DFT results

Formula & Space group & System & Method & Result & measured \\
\hline
ordered Si₀.₅Ge₀.₅ & #156 & - & DFT (r2SCAN) & effective mass of electrons 0.26 mₑ & - \\
MgS & #156 & - & DFT (PBEsol) & cell volume per atom 22.5 Å³/atom & MgS (Fm-3m): volume = 17.61 Å³/atom (diffraction) \\
Pt₂B & #194 & - & DFT (PBEsol) & theoretical band gap E_g 0.00 eV & - \\
Y3Rh2Pt & P4/mmm & - & PET-OMAD-S (machine-learned potential) & lowest q = 0 optical phonon frequency ν_opt (minus sign if imaginary) 57.70 cm⁻¹ & - \\
In₃Al₂As₂Sb₃ & #160 & -3% biaxial strain in the (0001) plane, other dimensions held & vdW-DF-C09 & theoretical band gap E_g 0.00 eV & - \\
MgCdS2 & P-4m2 & on the lattice of MgCdSe2 & DFT (r2SCAN) & Hill-averaged shear modulus G_H 20.59 GPa; aggregate Young's modulus Y (VRH) 50.79 GPa; elastic constant C11 64.02 GPa; elastic constant C12 8.97 GPa; elastic constant C13 22.85 GPa & - \\
Mn₃N & #187 & - & DFT (PBEsol) & ΔH_f -0.41 eV per atom & Mn3N (phase not stated): formation enthalpy = -31.2 kcal/mol (298 K) \\
ScPtAuCu & #47 & - & MS1 & theoretical band gap E_g 0.00 eV & - \\
Ru₂N & #141 & - & r2SCAN+rVV10 & electronic DOS in a window of about ±0.2 eV centered on the Fermi energy 1.176 states/eV per atom & - \\
K₅H₄F & #166 & - & DFT (r2SCAN) & ΔH_f -0.82 eV per atom & - \\
Ge₃Bi₂Te₆ & #160 & - & r2SCAN+rVV10 & cell parameter a 4.239 angstrom; c lattice constant 64.69 angstrom; mass density 6.933 g/cm^3; mean NN distance 2.935 angstrom; minimum first-shell distance around Ge 2.810 angstrom; longest Ge–neighbour distance in the first coordination sphere 2.819 angstrom & a = 4.273 Å (powder X-ray diffraction), density = 7.15 g/cm³ (directly measured density) \\
NaCrSe₂ & #164 & - & r2SCAN+SOC & maximum local spin moment 3.132 μB; maximum absolute local orbital moment 0.003 μB & NaCrSe2 (R-3m): ordered moment = 2.3 μB (for Cr, neutron diffraction) \\
HgWO₄ & #15 & - & DFT (PBEsol) & ΔH_f -1.57 eV per atom & formation enthalpy = -937 kJ/mol (298 K) \\
DyAgCu₄ & #216 & - & PBEsol+U & theoretical band gap E_g 0.00 eV & - \\
Zr₆RuIn₂ & #189 & - & DFT (PBEsol) & cell volume per atom 21.2 Å³/atom & - \\
MnCr3Pt12 & Im-3m & - & DFT (PBEsol) & ΔH_f -0.25 eV per atom & - \\
CuNiAl & P3m1 & - & DFT (PBEsol) & lowest q = 0 optical phonon frequency ν_opt (minus sign if imaginary) 72.34 cm⁻¹ & - \\
In₇P₅As₂ & #119 & - & vdW-DF-cx & theoretical band gap E_g 0.32 eV & - \\
AgAuCl4 & C2/m & on the lattice of AgAuBr4 & r2SCAN+D3(BJ) & mean NN distance 2.361 angstrom; Cl-site bond length averaged over the 2 nearest neighbours 2.512 angstrom & - \\
Si4AsN3O2 & P1 & P1 order with 54% unlike pairs & G0W0+BSE & index of refraction n at a wavelength of 589 nm accounting for electron-hole attraction 2.124 & - \\
SnSSe & #3 & - & DFT (LDA) & cell volume per atom 26.2 Å³/atom & - \\
LiVRhTl & #216 & - & DFT (LDA) & hole eff. mass (directional harmonic avg.) 0.285 mₑ & - \\
Ca4Bi2O & I4/mmm & - & PET-MAD-S 1.6 (machine-learned potential) & cell volume per atom 26.3 Å³/atom & - \\
Zr₆AuSn & #200 & - & OFR2 & ΔH_f -0.41 eV per atom & - \\
Al₇P₆Sb & #8 & +0.75% uniaxial strain along [010] & PET-OMat-S (machine-learned potential) & cell volume per atom 22.0 Å³/atom & - \\
ScTaO₄ & #65 & -2% uniaxial strain along [010] & DFT (PBEsol) & ε(0) 67.6 & - \\
Ba₆Ni₅O₁₅ & #155 & at 3 GPa & DFT (PBEsol) & net magnetic moment μ 0.08 μ_B/atom & - \\
AlBrI2 & P-1 & at 8 GPa & r2SCAN+D3(BJ) & cell volume per atom 27.1 Å³/atom & - \\
ordered ScTe₀.₅S₀.₅ & #160 & +2% biaxial strain in the (10-10) plane, other dimensions held & DFT (PBEsol) & strain energy E_s 10.42 meV atom⁻¹; average in-plane normal stress (+ tensile, − compressive) 4.032 GPa & - \\
Ag₆PO₅Br & #216 & - & DFT (r2SCAN) & electronic DOS in a window of about ±0.4 eV centered on the Fermi energy 0.418 states/eV per atom & - \\
YWAs₃ & #11 & - & WC & cell volume per atom 29.4 Å³/atom & - \\
BeCdZnSe₃ & #44 & -2.4% uniaxial strain along [010] & DFT (PBEsol) & cell volume per atom 21.9 Å³/atom & - \\